C4H7AsO2S2 (Fdd2): theory against experiment

Volume: lab: 10.78 Å³/atom (122 K, diffraction) | calculated: r2SCAN+rVV10 10.42 Å³/atom